Task: estimate the r²SCAN result for orthorhombic PdPt$_{6}$Fe (space group Pmm2) (lattice fixed to that of FeCo$_{6}$Pd).
Answer: DOS near E$_{F}$ (about ±0.2 eV) 0.883 states/eV per atom, spin polarization near the Fermi level -11.79 % and largest single-site spin moment (m$_{max}$) 2.981 μ_B

Task: estimate the BEEF-vdW result for orthorhombic AlWSe$_{4}$ (space group Cmmm).
Answer: E$_{form}$ -0.3 eV per atom

Q: What does PET-OMat-S (machine-learned potential) give for monoclinic Zn$_{3}$Au$_{4}$Mn$_{2}$ (space group C2/m)?
A: The shear modulus (VRH average) is 23.40 GPa, the Young's modulus E in the Hill approximation is 65.46 GPa, the Poisson's ratio (Voigt–Reuss–Hill average) is 0.399, the longitudinal acoustic velocity (polycrystalline average) is 3.333 km/s, the aggregate shear-wave velocity V$_{S}$ is 1.367 km/s and the Debye temperature from elastic wave velocities is 182.4 K.

Task: estimate the r2SCAN+SOC result for tetragonal SnAuCu (space group I4/mmm) ((001) biaxial strain, ε = +3%).
Answer: DOS near E$_{F}$ (about ±0.2 eV) 0.321 states/eV per atom and average in-plane normal stress (+ tensile, − compressive) 2.620 GPa

Q: What does HSE06 give for triclinic PdS$_{2}$Br$_{6}$ (space group P$\bar{1}$) (lattice fixed to that of PdS$_{2}$Cl$_{6}$)?
A: The calculated band gap is 2.1 eV.

Task: estimate the PBEsol result for tetragonal SnFe$_{6}$Ge (space group P4/mmm).
Answer: V/N 12 Å^3/atom

Q: What does vdW-DF-C09 give for HfTaCN (space group P3m1)?
A: The DOS near E$_{F}$ (about ±0.2 eV) is 0.467 states/eV per atom.

Task: estimate the PBEsol result for PbHg4SeTe4 (space group Imm2) (on the lattice of CdHg4SeTe4) (remark: doubtful).
Answer: effective mass of electrons 0.17 m₀

Task: estimate the DD-PBE0 result for triclinic C$_{16}$H$_{8}$N$_{2}$ (space group P$\bar{1}$) (at 1 GPa).
Answer: calculated band gap 2.9 eV

Q: What does HSE06 give for rhombohedral Zn$_{3}$HgSTe$_{3}$ (space group R3m) ((0001) biaxial strain, ε = +0.75%)?
A: The calculated band gap is 0.6 eV.

Task: estimate the SevenNet-0 (machine-learned potential) result for trigonal IrLi$_{2}$KH$_{6}$ (space group P$\bar{3}$m1).
Answer: incompressibility 19 GPa

Q: What does PET-OMAD-S (machine-learned potential) give for monoclinic Y$_{6}$AsBi$_{3}$Sb$_{2}$ (space group C2) (under uniaxial strain of +3% in the [100] direction, other dimensions fixed)?
A: The energy difference ΔE with respect to the unstrained lattice is 7.960 meV atom⁻¹ and the uniaxial stress σ (positive in tension) is 2.913 GPa.

Task: estimate the PBEsol result for tetragonal VLi$_{3}$O$_{4}$ (space group I$\bar{4}$2m).
Answer: V/N 11 Å^3/atom
When VLi3O4 (Pmn21) is measured, the volume is 10.65 Å³/atom (diffraction).

Q: What does SCAN+rVV10 give for TiTa2NiSi4 (space group Pmm2) (at 3 GPa)?
A: The DOS near E$_{F}$ (about ±0.2 eV) is 0.625 states/eV per atom.

Task: estimate the r²SCAN result for YPd2Zn3 (space group P6/mmm).
Answer: V/N 17 Å^3/atom

Q: What does PBEsol give for orthorhombic Zn$_{3}$Co$_{2}$Mn (space group Cmmm) ((001) biaxial strain, ε = +0.5%)?
A: The length of lattice vector a is 3.636 angstrom, the unit cell dimension b is 10.90 angstrom, the c-axis lattice parameter is 3.641 angstrom, the density is 8.494 g/cm³, the average distance from each atom to its closest neighbor is 2.548 angstrom and the smallest first-neighbour distance of cobalt is 2.552 angstrom.

Q: What does vdW-DF2 give for rhombohedral Ag$_{2}$BaSi (space group R3m) (lattice fixed to that of BaCu$_{2}$Si)?
A: The calculated band gap is 0.0 eV.

Q: What does r2SCAN+D3(BJ) give for orthorhombic MoV$_{2}$S$_{8}$ (space group Cmm2) (at 0.5 GPa)?
A: The V/N is 25 Å^3/atom.

Q: What does PET-OMat-S (machine-learned potential) give for rhombohedral Sn$_{4}$AgNi$_{2}$ (space group R$\bar{3}$m)?
A: The c$_{44}$ is 33.52 GPa, the Poisson's ratio (Voigt–Reuss–Hill average) is 0.312, the longitudinal acoustic velocity (polycrystalline average) is 3.793 km/s, the aggregate shear-wave velocity V$_{S}$ is 1.981 km/s and the Debye temperature from elastic wave velocities is 241.1 K.

Task: estimate the PBEsol+U+SOC result for cubic Pd$_{5}$Ba (space group F$\bar{4}$3m).
Answer: DOS near E$_{F}$ (about ±0.2 eV) 0.761 states/eV per atom

Q: What does HSE06 give for tetragonal NiMn$_{4}$Ta$_{5}$ (space group P4/mmm) ((001) biaxial strain, ε = +2%)?
A: The DOS near E$_{F}$ (about ±0.2 eV) is 0.371 states/eV per atom, the energy difference ΔE with respect to the unstrained lattice is 15.54 meV atom⁻¹ and the average in-plane normal stress (+ tensile, − compressive) is 8.630 GPa.

Q: What does r2SCAN+D3(BJ) give for monoclinic PdGeS$_{4}$ (space group P2/m)?
A: The density is 4.366 g/cm³, the average distance from each atom to its closest neighbor is 2.374 angstrom, the length of lattice vector a is 5.957 angstrom, the unit cell dimension b is 3.442 angstrom, the c-axis lattice parameter is 6.020 angstrom and the β (conventional cell) is 108.7 °.

Q: What does r²SCAN give for Sc3GaAl3N7 (space group R3m) (-1% uniaxial strain along [1-100])?
A: The hole effective mass m$_{h}$* harmonically averaged over directions is 0.689 m₀, the energy difference ΔE with respect to the unstrained lattice is 1.304 meV atom⁻¹ and the uniaxial stress σ (positive in tension) is -4.106 GPa.

Task: estimate the r²SCAN result for Ir3Ge (space group Fm-3m).
Answer: lowest zone-centre optic mode frequency (negative when imaginary) -84.99 cm^-1

Q: What does r²SCAN give for cubic FeMnNbSc (space group F$\bar{4}$3m)?
A: The net spin moment is 0.5 Bohr magnetons per atom.

Task: estimate the PBEsol result for orthorhombic Fe$_{2}$TiSi$_{3}$ (space group Cmmm).
Answer: density 4.915 g/cm³, average distance from each atom to its closest neighbor 2.380 angstrom, length of lattice vector a 5.213 angstrom, unit cell dimension b 8.182 angstrom, c-axis lattice parameter 3.862 angstrom and average Ti-site bond length (10 nearest neighbors) 2.518 angstrom

Task: estimate the HSE06+D3(BJ) result for Ta2WNbSe8 (space group P-6m2) (remark: doubtful: it includes the strain energy of another functional's geometry).
Answer: E$_{form}$ -0.8 eV per atom

Task: estimate the CHGNet 0.3.0 (machine-learned potential) result for tetragonal Ni$_{2}$SrBa$_{3}$P$_{2}$O$_{12}$ (space group P$\bar{4}$m2).
Answer: incompressibility 155 GPa

Task: estimate the N12 result for tetragonal Nb$_{2}$NiO$_{6}$ (space group P$\bar{4}$2$_{1}$m).
Answer: calculated band gap 1.3 eV
In experiments on Nb2NiO6 (columbite-type orthorhombic, Pbcn), the band gap is 2.2 eV.

Q: What does r²SCAN give for monoclinic Mg$_{2}$CaSrNa$_{2}$Si$_{2}$N$_{6}$ (space group C2)?
A: The calculated smallest direct gap is 3.245 eV.

Q: What does PBEsol give for rhombohedral InF$_{3}$ (space group R$\bar{3}$c) (lattice fixed to that of IrF$_{3}$)?
A: The calculated smallest direct gap is 4.428 eV.

Q: What does HSE12s give for tetragonal Pb$_{4}$CdZnSr$_{4}$O$_{2}$S$_{12}$ (space group P$\bar{4}$)?
A: The lowest zone-centre optic mode frequency (negative when imaginary) is 38.87 cm^-1.